Calculations on Ti$_{3}$MoS$_{2}$Se$_{6}$ (space group Pmm2) with rVV10 yield a volume of 21.6 Å³/atom.

With PET-OMAD-S (machine-learned potential), we obtain for BSb (space group P6$_{3}$mc) a volume of 17.8 Å³/atom.

With HSE06+D3(BJ), we obtain for HfTi$_{2}$S$_{5}$Se (space group P3m1) a volume of 19.4 Å³/atom.

With r2SCAN, we obtain for LaGe5 (space group Immm) (+0.75% biaxial strain in the (100) plane) a volume of 21.4 Å³/atom.

When CdO (Fm-3m) is measured, the volume is 12.95 Å³/atom (diffraction). With vdW-DF2, we obtain for CdO (space group I4/m) a volume of 20.7 Å³/atom.

With PET-MAD-S 1.6 (machine-learned potential), we obtain for La$_{4}$Y$_{4}$Bi$_{3}$Sb (space group I4mm) a volume of 32.0 Å³/atom.

Calculations on CsAuZrF$_{6}$ (space group C2) with BEEF-vdW (remark: doubtful: it relaxed to a cell whose proportions differ from the given one's by over 8%) yield a volume of 23.3 Å³/atom.

Calculations on Ba2LaS3 (space group P-3m1) with PBEsol yield a volume of 28.7 Å³/atom.

With BEEF-vdW, we obtain for double perovskite Ba2CdWO6 (space group Fm-3m) a volume of 15.2 Å³/atom.

Calculations on ZrAsP (space group P4/nmm) with PET-OMat-S (machine-learned potential) yield a volume of 17.9 Å³/atom.

Calculations on KLiZnS$_{2}$ (space group I-4m2) with SOGGA yield a volume of 19.7 Å³/atom.

With PBEsol, we obtain for NiPdZn$_{2}$As$_{2}$ (space group P-4m2) a volume of 15.8 Å³/atom.

With MACE-MPA-0 (machine-learned potential), we obtain for Ba2Au4ZnGaIn2 (space group C222) a volume of 25.5 Å³/atom.

Calculations on YScAu (space group I4mm) with HSE06 yield a volume of 24.6 Å³/atom.

Calculations on stannite BeCu2SnSe4 (space group I-42m) with HSE06 yield a volume of 21.7 Å³/atom.

With r2SCAN+rVV10, we obtain for CdZn$_{2}$Te$_{3}$ (space group Cmc2$_{1}$) a volume of 30.2 Å³/atom.

Calculations on Zr$_{3}$Ir$_{6}$FeCo$_{2}$ (space group C2/m) with PET-OMat-S (machine-learned potential) (remark: not the ground state) yield a volume of 14.9 Å³/atom.

With r2SCAN, we obtain for BeGeAs2 (space group I-42d) a volume of 19.8 Å³/atom.

With PBEsol, we obtain for MgLaNO (space group P4/mmm) a volume of 15.1 Å³/atom.

With HSE12, we obtain for Ir$_{3}$Zn (space group P-6m2) a volume of 13.9 Å³/atom.

With HSE06, we obtain for Ti$_{5}$TaAl$_{2}$C$_{4}$ (space group P3m1) a volume of 12.6 Å³/atom.

With PET-OMat-S (machine-learned potential), we obtain for Sr$_{2}$CuAg$_{3}$Te$_{4}$ (space group C222) a volume of 27.4 Å³/atom.

With vdW-DF-cx, we obtain for LiAg4Br5 (space group I4/m) a volume of 22.5 Å³/atom.

With EAM (force field), we obtain for Au$_{3}$Ag$_{2}$ (space group C2/m) (at 2 GPa) a volume of 16.6 Å³/atom.

Experiment gives GeO2 (P42/mnm) a volume of 9.23 Å³/atom (diffraction). Calculations on GeO$_{2}$ (space group I-4) with vdW-DF2 yield a volume of 18.1 Å³/atom.

With r2SCAN, we obtain for CaCdAgIn (space group F-43m) a volume of 22.5 Å³/atom.

With mBEEF, we obtain for spinel CdAl$_{2}$O$_{4}$ a volume of 10.5 Å³/atom.

In the lab, unstrained MgTiO3 (R-3) shows a volume of 10.26 Å³/atom (diffraction). With HSE06, we obtain for ilmenite MgTiO$_{3}$ (-2.4% uniaxial strain along [1-100]) a volume of 10.1 Å³/atom.

Calculations on Li2Al2SSe3 (space group C2) with MACE-MPA-0 (machine-learned potential) yield a volume of 22.8 Å³/atom.

With PBEsol, we obtain for ordered RbMgP$_{0.5}$Sb$_{0.5}$ (space group P4mm) a volume of 29.7 Å³/atom.

In experiments on YVO4 (I41/amd) at ambient pressure, the volume is 13.28 Å³/atom (diffraction). With r2SCAN, we obtain for YVO4 (space group I41/amd) (at 6 GPa) a volume of 12.8 Å³/atom.

With LDA, we obtain for Mg$_{2}$ScIn (space group P4/mmm) a volume of 20.8 Å³/atom.